According to TM, La2Co2NiPtAs4 (C222, orthorhombic) has a near-Fermi-level density of states (DOS, window half-width ≈ 0.4 eV) of 0.602 states/eV per atom, an electron spin polarization in an energy window around E_F of -21.60 % and a highest spin magnetic moment among all atomic sites of 1.160 Bohr magnetons. At the HSE06 hybrid DFT level, Ga2InNSb2 (Imm2) shows a Debye temperature (elastic) of 290.9 K. At the DFT (PBEsol) level, wurtzite-kesterite Ag2ZnSiS4 (uniaxial strain ∥ [001]: -3%, transverse dimensions constant) shows a strain-induced change in total energy of 5.802 meV/atom and a uniaxial tensile stress (negative in compression) of -3.077 GPa. At the PET-OMat-S (machine-learned potential) level, marcasite FeS2 (Pnnm) (+0.75% biaxial strain in the (001) plane) shows a strain-induced change in total energy of 1.551 meV/atom and a mean in-plane stress σ_∥ (positive = tensile) of 2.391 GPa. According to HSE06 hybrid DFT, Cs2NaAlBr6 (Fm-3m, cubic) (remark: doubtful) has a hole effective mass (harmonic mean over directions) of 1.334 m0. At the DFT (PBEsol) level, tetragonal LaVO4 (I41/amd) shows a K_0 of 116 GPa. As measured, LaVO4 (I41/amd) has a bulk modulus of 93 GPa (nanostructure, high-pressure XRD). At the SCAN level, La2InCuSi2 (P-6m2, hexagonal) shows an average volume per atom of 23 Å³/atom. At the rigid-ion Morse (force field) level, BaMg4O5 (C2/m, monoclinic) shows a lowest ω_opt(Γ) (< 0 if imaginary) of 99.90 cm-1. At the HSE06 hybrid DFT level, Ca4Ag (I4/m) shows a lowest ω_opt(Γ) (< 0 if imaginary) of 68.50 cm-1. At the DFT (PBEsol) level, Ba3AlO5 (I4/mcm, tetragonal) shows a C33 of 142.0 GPa, a C44 of 49.74 GPa, a ν (Hill average) of 0.291, a longitudinal sound velocity v_l (polycrystalline) of 4.697 km s⁻¹, an isotropic aggregate V_S of 2.550 km s⁻¹ and a Debye temperature (elastic) of 333.4 K. At the HSE06+D3(BJ) level, ordered GeS0.5Te1.5 (Cm, monoclinic) shows a computed minimum direct energy gap of 0.641 eV. At the TM level, Sn5S2Se2Te (R3m) (remark: doubtful: the gap is so narrow that the bands may be inverted) shows a CBM effective mass of 0.12 m0. At the MACE-MPA-0 (machine-learned potential) level, TiTa4 (R-3m) shows a C44 of 23.54 GPa, a ν (Hill average) of 0.421, a longitudinal sound velocity v_l (polycrystalline) of 3.779 km s⁻¹, an isotropic aggregate V_S of 1.395 km s⁻¹ and a Debye temperature (elastic) of 180.1 K. At the HISS level, ScTi2Co3 (P4/mmm, tetragonal) shows a near-Fermi-level density of states (DOS, window half-width ≈ 0.4 eV) of 0.207 states/eV per atom. At the r2SCAN meta-GGA level, BaBiSbO6 (P312, trigonal) shows an average volume per atom of 17 Å³/atom. According to DFT (PBEsol), Ba2CaSiO5 (P-42m) has an average volume per atom of 16 Å³/atom. According to PET-OMat-S (machine-learned potential), In5P2As2Sb (I-4m2, tetragonal) has a formation energy of -0.2 eV per atom. At the SOGGA level, Ba3MgO (Pm-3m, cubic) (+2% (001) biaxial strain, out-of-plane dimension fixed) shows a near-Fermi-level density of states (DOS, window half-width ≈ 0.2 eV) of 1.006 states/eV per atom, a strain-induced change in total energy of 4.216 meV/atom and a mean in-plane stress σ_∥ (positive = tensile) of 1.103 GPa. According to rVV10, MgLa2TiO6 (C2/m, monoclinic) has a computed E_gap of 3.2 eV. According to PET-OMAD-S (machine-learned potential), La4Ga2Sn3Ge3 (C2, monoclinic) (remark: without LO-TO splitting) has a maximum zone-center phonon frequency (no LO-TO splitting) of 228 cm-1. At the DFT (PBEsol) level, YPdGa2Al4 (P4/mmm, tetragonal) shows a computed E_gap of 0.0 eV. At the PET-OMat-S (machine-learned potential) level, AgAl4Si (P4/mmm, tetragonal) shows a formation energy of 0.0 eV per atom. At the r2SCAN meta-GGA level, BaPtSn3 (I4mm, tetragonal) shows a mass density of 8.427 g/cm^3, a nearest-neighbor distance averaged over all atoms of 2.862 Å, an a-axis lattice constant of 4.934 Å, a cell parameter along the c axis of 11.15 Å and an average distance from the Pt site to its 5 nearest neighbors of 2.691 Å. In experiments on BaPtSn3 (I4mm), a = 4.85 Å (single crystal, single-crystal X-ray diffraction). At the HSE06 hybrid DFT level, MgSn3O4 (Pmm2, orthorhombic) shows a computed E_gap of 0.9 eV.